Calculated properties

Within DFT-r2SCAN, tetragonal CoAgZn₂ in P4/mmm (ε_biax = +1% in the (001) plane) is found to have a ⟨vF⟩ of 5.595 10⁵ m/s.
Within PET-MAD-S 1.6 (machine-learned potential), TiWAl in Fmm2 (-1.6% uniaxial strain along [010]) is found to have an atomic volume of 15.8 A^3/atom.
Within MACE-MPA-0 (machine-learned potential), rhombohedral Na₂LiOs₂O₆ in R-3 (remark: doubtful: it relaxed to a cell whose proportions differ from the given one's by over 8%) is found to have a ΔHf of -1.42 eV per atom.
enargite-type Cu₃PS₄ was studied in DFT-PBEsol (remark: doubtful), where its directionally averaged hole effective mass (harmonic mean) equals 0.686 m_e.
tetragonal WTeO₆ in P4mm was studied in DFT-PBE, where its ΔHf equals -1.20 eV per atom.
Within DFT-PBEsol, cubic Ni₄N (ε_biax = -1% in the (110) plane) is found to have an atomic volume of 9.9 A^3/atom.
tetragonal Sn₂GeSi in P-4m2 ([110] axis strained uniaxially by -0.5%) was studied in DFT-PBEsol, where its energy relative to the unstrained structure equals 0.134 meV per atom and its applied uniaxial stress (σ > 0 for tension) equals -0.242 GPa.
Within DFT-PBE, monoclinic GeC₂O₆ in C2 is found to have a lowest zone-center optical phonon frequency (negative if imaginary) of 149.1 1/cm.
Within MACE-MPA-0 (machine-learned potential), monoclinic PdAu₅Al₆ in C2/m is found to have a bulk modulus K of 88 GPa.
ScIn2GaN4 in P3m1 (-2.4% biaxial strain in the (0001) plane) was studied in CHGNet 0.3.0 (machine-learned potential), where its energy relative to the unstrained structure equals 8.213 meV per atom and its average in-plane normal stress (+ tensile, − compressive) equals -3.845 GPa.
Within DFT-PBE, wurtzite CdSe is found to have a lowest zone-center optical phonon frequency (negative if imaginary) of 34.41 1/cm.
monoclinic PbGeSi₄N₈ in Pm was studied in DFT-PBE (remark: doubtful: it includes the strain energy of another functional's geometry), where its ΔHf equals -0.38 eV per atom.
tetragonal InPS₄ in I-4 (ε_biax = +0.75% in the (100) plane) was studied in DFT-PBEsol, where its atomic volume equals 24.1 A^3/atom. In experiments on unstrained InPS4 (I-4), the volume is 23.87 Å³/atom (diffraction).
Within DFT-PBE, triclinic Al₅GaAs₄Sb₂ in P1 (ε_biax = -1% in the (100) plane) is found to have an average electron effective mass of 0.09 m_e.
Within PBE+D3(BJ), monoclinic CuAlCl₄ in P2/m ([100] axis strained uniaxially by -2.4%) is found to have an energy relative to the unstrained structure of 1.270 meV per atom and an applied uniaxial stress (σ > 0 for tension) of -0.687 GPa.
tetragonal InNaO in P4/mmm was studied in DFT-PBEsol, where its atomic volume equals 16.6 A^3/atom.
Within PET-OMat-S (machine-learned potential), GaAl2P2As in Imm2 is found to have an elastic Debye temperature θD of 434.1 K.
Within SevenNet-l3i5 (machine-learned potential), trigonal SnSi₁₁ in P3m1 is found to have a bulk modulus K of 78 GPa.
monoclinic BiSbO₄ in P2₁/c was studied in SevenNet-0 (machine-learned potential), where its lowest zone-center optical phonon frequency (negative if imaginary) equals 38.72 1/cm.
Within DFT-PBEsol, zinc-blende BP in F-43m (-1% uniaxial strain along [111]) is found to have a lowest zone-center optical phonon frequency (negative if imaginary) of 814.1 1/cm and a one-third of the trace of the high-frequency dielectric tensor of 9.306. When unstrained BP (zinc-blende, F-43m) is measured, the electronic permittivity is 8.2.
Within SevenNet-0 (machine-learned potential), hexagonal InScO₃ in P6₃/mmc (at the lattice parameters of InGaO₃) (remark: without LO-TO splitting) is found to have a highest-frequency Γ mode without LO–TO splitting of 721 1/cm.
Within rigid-ion Morse (force field), monoclinic ZrGe₂SiO₈ in C2 (C2 ordering, 100% unlike pairs) is found to have an atomic volume of 19.4 A^3/atom.
Hg2SeTe in P3m1 was studied in DFT-PBEsol, where its atomic volume equals 31.0 A^3/atom.
Within DFT-r2SCAN, monoclinic NbSb₂ in C2/m (ε_biax = -1.2% in the (010) plane) is found to have a maximum first-shell Sb–neighbour separation r_max of 3.037 Å and a strain perpendicular to the (010) plane of 0.917 %.
rhombohedral ScIn₂GaO₆ in R3 was studied in DFT-PBE, where its ΔHf equals -2.08 eV per atom.
Within rVV10, orthorhombic Sn₂PBr in Amm2 (under 1.5 GPa pressure) (remark: doubtful) is found to have a DOS within ~0.2 eV of EF of 0.061 states/eV per atom.
Within DFT (LDA), cubic Cu₂O in Pn-3m (remark: doubtful) is found to have a Hill shear modulus of 2.80 GPa, an E_Hill of 8.35 GPa, an elastic modulus C11 of 165.7 GPa, an elastic modulus C12 of 149.9 GPa, an elastic modulus C44 of 1.15 GPa and a VRH Poisson's ratio of 0.491. Experiment gives Cu2O (Pn-3m) a shear modulus of 10.35 GPa (Cu2O type, Hill average from single-crystal elastic constants, ultrasonic pulse), a Young's modulus of 30.1 GPa, a C11 of 126.1 GPa (cuprite, 293 K), a C12 of 105 GPa (cuprite, simple cubic, quoted earlier experiment), a C44 of 13.6 GPa (cuprite, 293 K) and a Poisson's ratio of 0.453 (Cu2O type, 293 K, Hill average from single-crystal elastic constants, ultrasonic pulse).
Within DFT-PBE, L12 CuPt₃ (applied [110]–[001] shear of +2.4%) is found to have a mean nearest-neighbor separation of 2.730 Å, a shortest bond length from Pt to its first coordination sphere of 2.730 Å and a maximum first-shell Pt–neighbour separation r_max of 2.777 Å.
Within DFT-PBEsol, rhombohedral RuCo₃Si₄ in R3 is found to have a cell length a of 6.319 Å, a unit-cell edge length c of 7.797 Å, a density of 7.210 g/cm3, a mean nearest-neighbor separation of 2.307 Å, a shortest bond length from Ru to its first coordination sphere of 2.365 Å and a maximum first-shell Ru–neighbour separation r_max of 2.787 Å.
Within DFT-PBE, monoclinic CdHgZn₂S₄ in Cm (-3.6% biaxial strain parallel to (010), zero out-of-plane strain) is found to have a directionally averaged hole effective mass (harmonic mean) of 0.349 m_e, an energy relative to the unstrained structure of 28.99 meV per atom and an average in-plane normal stress (+ tensile, − compressive) of -5.721 GPa.
tetragonal Sr₂SnTiO₆ in I4/m (ε_biax = -0.5% in the (100) plane) was studied in DFT-PBEsol (remark: without LO-TO splitting), where its highest-frequency Γ mode without LO–TO splitting equals 793 1/cm.
tetragonal Cu₂NBr in P-4m2 (at the lattice parameters of Cu₂NCl) was studied in DFT-PBE, where its DOS within ~0.2 eV of EF equals 0.475 states/eV per atom and its ⟨vF⟩ equals 4.252 10⁵ m/s.